| Crystal | Space group | Case | expt. | Functional | Remark | Result |
|---|---|---|---|---|---|---|
| KTi6C4O4 | P2_1/m | compare: mixture | - | BEEF-vdW | - | formation energy in BEEF-vdW -1.732 eV per atom; spread of the formation energy over BEEF-vdW's ensemble 0.166 eV per atom; spread of the energy above the mixture of its competing phases 11 meV per atom; share of the ensemble in which it lies below the mixture of its competing phases 5 % |
| Hf10Ga3C6 | Pm | compare: mixture | - | BEEF-vdW | - | formation energy in BEEF-vdW -0.684 eV per atom; spread of the formation energy over BEEF-vdW's ensemble 0.155 eV per atom; spread of the energy above the mixture of its competing phases 15 meV per atom; share of the ensemble in which it lies below the mixture of its competing phases 0.00 % |
| Nb2Pd2Be15 | R-3m | compare: mixture | - | BEEF-vdW | - | formation energy in BEEF-vdW -0.202 eV per atom; spread of the formation energy over BEEF-vdW's ensemble 0.037 eV per atom; spread of the energy above the mixture of its competing phases 10 meV per atom; share of the ensemble in which it lies below the mixture of its competing phases 0.00 % |
| Zr3Al2 | P4_2/mnm | compare: mixture | formation enthalpy -245 kJ/mol (tetragonal Al2Zr3 type (tP20), 298 K, solution calorimetry in liquid Al) | BEEF-vdW | - | formation energy in BEEF-vdW -0.409 eV per atom; spread of the formation energy over BEEF-vdW's ensemble 0.024 eV per atom; spread of the energy above the mixture of its competing phases 32 meV per atom; share of the ensemble in which it lies below the mixture of its competing phases 14 % |
| TiTa4Si2Sb | I4/mcm | compare: mixture | - | BEEF-vdW | - | formation energy in BEEF-vdW -0.464 eV per atom; spread of the formation energy over BEEF-vdW's ensemble 0.175 eV per atom; spread of the energy above the mixture of its competing phases 45 meV per atom; share of the ensemble in which it lies below the mixture of its competing phases 10 % |
| Li9La2Mg3As7 | P-6 | compare: mixture | - | BEEF-vdW | - | formation energy in BEEF-vdW -0.862 eV per atom; spread of the formation energy over BEEF-vdW's ensemble 0.147 eV per atom; spread of the energy above the mixture of its competing phases 11 meV per atom; share of the ensemble in which it lies below the mixture of its competing phases 0.00 % |
| thortveitite-type In2Ge2O7 | C2/m | compare: structure | - | BEEF-vdW | - | formation energy in BEEF-vdW -1.602 eV per atom; spread of the formation energy over BEEF-vdW's ensemble 0.177 eV per atom; spread of the energy above the lower structure in its try's report 43 meV per atom; share of the ensemble in which it lies below the lower structure in its try's report 76 % |
| SrCaZr10Bi2N5 | Imm2 | compare: mixture | - | BEEF-vdW | - | formation energy in BEEF-vdW -1.075 eV per atom; spread of the formation energy over BEEF-vdW's ensemble 0.155 eV per atom; spread of the energy above the mixture of its competing phases 9 meV per atom; share of the ensemble in which it lies below the mixture of its competing phases 0.00 % |
| L12 YPt3 | Pm-3m | compare: elements | formation enthalpy -347.6 kJ/mol (direct synthesis calorimetry) | BEEF-vdW | - | formation energy in BEEF-vdW -1.008 eV per atom; spread of the formation energy over BEEF-vdW's ensemble 0.108 eV per atom |
| ErPt2 | Fd-3m | compare: mixture | formation enthalpy -323.3 kJ/mol (powder, direct synthesis calorimetry) | BEEF-vdW | - | formation energy in BEEF-vdW -1.072 eV per atom; spread of the formation energy over BEEF-vdW's ensemble 0.112 eV per atom; spread of the energy above the mixture of its competing phases 96 meV per atom; share of the ensemble in which it lies below the mixture of its competing phases 19 % |
| KPd2 | Fd-3m | compare: elements | - | BEEF-vdW | relaxed again to a volume 9% larger than its try's | formation energy in BEEF-vdW -0.085 eV per atom; spread of the formation energy over BEEF-vdW's ensemble 0.183 eV per atom |
| BaCu2Te2 | Pnma | compare: mixture | - | BEEF-vdW | - | formation energy in BEEF-vdW -0.752 eV per atom; spread of the formation energy over BEEF-vdW's ensemble 0.103 eV per atom; spread of the energy above the mixture of its competing phases 38 meV per atom; share of the ensemble in which it lies below the mixture of its competing phases 22 % |
| TiNiSi-type LaPtSn | - | compare: structure | - | BEEF-vdW | - | formation energy in BEEF-vdW -1.025 eV per atom; spread of the formation energy over BEEF-vdW's ensemble 0.106 eV per atom; spread of the energy above the lower structure in its try's report 11 meV per atom; share of the ensemble in which it lies below the lower structure in its try's report 0.00 % |
| W6Re2PtC7 | P-6m2 | compare: mixture | - | BEEF-vdW | - | formation energy in BEEF-vdW -0.074 eV per atom; spread of the formation energy over BEEF-vdW's ensemble 0.139 eV per atom; spread of the energy above the mixture of its competing phases 14 meV per atom; share of the ensemble in which it lies below the mixture of its competing phases 0.00 % |
| ScAg3 | I4/mmm | compare: mixture | - | BEEF-vdW | - | formation energy in BEEF-vdW -0.171 eV per atom; spread of the formation energy over BEEF-vdW's ensemble 0.083 eV per atom; spread of the energy above the mixture of its competing phases 6 meV per atom; share of the ensemble in which it lies below the mixture of its competing phases 0.00 % |
| V2Re | I4/mmm | compare: mixture | - | BEEF-vdW | - | formation energy in BEEF-vdW -0.326 eV per atom; spread of the formation energy over BEEF-vdW's ensemble 0.016 eV per atom; spread of the energy above the mixture of its competing phases 1 meV per atom; share of the ensemble in which it lies below the mixture of its competing phases 100 % |